Computed values

Fe3Ir2PdNi6 in Pmm2 (-2.4% biaxial strain in the (001) plane) was studied in PBEsol, where its D(E) averaged from about 0.4 eV below to about 0.4 eV above EF equals 1.032 states/eV per atom, its spin polarisation near the Fermi level equals -26.94 %, its max. atomic spin moment ms equals 2.938 Bohr magnetons, its strain energy Es equals 14.46 meV per atom and its average in-plane normal stress (+ tensile, − compressive) equals -8.707 GPa. Cl4K2RbTl in P2/m was studied in DD-RSH-CAM, where its computed bandgap equals 6.8 eV. SeTe7Ti4 in Pm was studied in r²SCAN+rVV10, where its average volume per atom equals 28 Å^3/atom. Ge2Pb3RuY3 in P-62m was studied in PET-MAD-S 1.6 (machine-learned potential), where its arithmetic mean of the Voigt and Reuss shear moduli equals 26.53 GPa, its aggregate Young's modulus Y (VRH) equals 71.32 GPa, its elastic stiffness c11 equals 104.8 GPa, its elastic stiffness c12 equals 69.52 GPa, its elastic stiffness c13 equals 51.39 GPa and its elastic stiffness c33 equals 132.4 GPa. Within PET-MAD-S 1.6 (machine-learned potential), CuMg4Pd3 in Cmcm is found to have an arithmetic mean of the Voigt and Reuss shear moduli of 28.47 GPa, an aggregate Young's modulus Y (VRH) of 76.91 GPa, a highest zone-center phonon frequency of the computed cell of 314.1 cm^-1, a relative energy E_rel (reference: I4/mmm ordering) of -0.276 meV per atom, a Poisson's ratio (Voigt–Reuss–Hill average) of 0.351 and a longitudinal acoustic velocity (polycrystalline average) of 4.400 km s⁻¹. As2LiPdSr2 in Pmmn was studied in LDA, where its D(E) averaged from about 0.4 eV below to about 0.4 eV above EF equals 0.363 states/eV per atom. CdHg2MgSe4 in P3m1 (-2% biaxial strain in the (0001) plane) was studied in PET-OMAD-S (machine-learned potential), where its average volume per atom equals 27 Å^3/atom. FeCo4Ga in C2/m was studied in TM (remark: doubtful: it includes the strain energy of another functional's geometry), where its heat of formation equals -0.1 eV per atom. Within r2SCAN, C3VW4 in I4/mcm is found to have a crystallographic density Dx of 14.92 g/cm³, an average nearest-neighbor distance of 2.234 angstrom, an a-axis length of 8.468 angstrom, a unit cell dimension c of 5.107 angstrom and a ⟨d⟩ from the C site to its 10 NNs of 2.466 angstrom. GaSe4Zr2 in P2/m was studied in BLYP, where its D(E) averaged from about 0.2 eV below to about 0.2 eV above EF equals 0.397 states/eV per atom. Ta3Pd in Cmcm was studied in PET-OMat-S (machine-learned potential), where its average volume per atom equals 17 Å^3/atom. Within PBEsol+U, Hg2SeTe in Cm is found to have a computed bandgap of 0.0 eV. HfInPd2 in P4/mmm (-0.8% biaxial strain in the (001) plane) was studied in MS-B86bl, where its average volume per atom equals 18 Å^3/atom. Within PET-OMAD-S (machine-learned potential), Cu2Hf in I4/mmm is found to have a heat of formation of -0.1 eV per atom. Within rSCAN, BLiSe2 in I-42d (-1.5% uniaxial strain along [001]) is found to have a directionally averaged hole effective mass (harmonic mean) of 0.386 m_e, an optical transition energy (median) of 6.357 eV, a strain energy Es of 0.464 meV per atom and a σ (uniaxial, tension positive) of -0.543 GPa. V2PdAg in P4/mmm was studied in PBEsol, where its D(E) averaged from about 0.2 eV below to about 0.2 eV above EF equals 1.036 states/eV per atom, its average vF equals 2.944 10⁵ m/s, its arithmetic mean of the Voigt and Reuss shear moduli equals 82.52 GPa, its aggregate Young's modulus Y (VRH) equals 216.7 GPa, its elastic stiffness c11 equals 249.3 GPa and its elastic stiffness c12 equals 196.6 GPa. Within PET-MAD-S 1.6 (machine-learned potential), GaSn4Sr2Zn3 in P-4m2 is found to have an average volume per atom of 25 Å^3/atom. Lu5Ni2Ru4Y in I4/mmm (at 4.5 GPa) was studied in r2SCAN, where its a-axis length equals 4.666 angstrom, its unit cell dimension c equals 19.39 angstrom, its crystallographic density Dx equals 11.69 g/cm³, its average nearest-neighbor distance equals 2.816 angstrom, its smallest first-neighbour distance of lutetium equals 2.793 angstrom and its maximum first-shell bond length around lutetium equals 3.299 angstrom. hexagonal lanthanum oxysulfide (+3% biaxial strain in the (0001) plane) was studied in optB86b-vdW, where its average volume per atom equals 20 Å^3/atom. In the lab, unstrained La2O2S (P-3m1) shows a volume of 19.70 Å³/atom (diffraction). SnSe2 in Pa-3 was studied in r²SCAN+D3(BJ), where its heat of formation equals -0.2 eV per atom. In the lab, SnSe2 (P-3m1) shows a formation enthalpy of -124.7 kJ/mol (298 K). Within SCAN, Ir2P2Y in P4/nmm (remark: doubtful: it includes the strain energy of another functional's geometry) is found to have a heat of formation of -1.1 eV per atom. Within HSE06+D3, C6Cl4O2 in P21/c is found to have a computed bandgap of 2.6 eV. Within PBEsol, Fe2MnNi5Pt2 in P4/mmm (+1% uniaxial strain along [100]) is found to have a computed bandgap of 0.0 eV. Ni2CuIn2 in P3m1 (on the lattice of Ni2AgIn2) was studied in PBEsol, where its average nearest-neighbor distance equals 2.530 angstrom and its ⟨d⟩ from the Cu site to its 11 NNs equals 2.791 angstrom.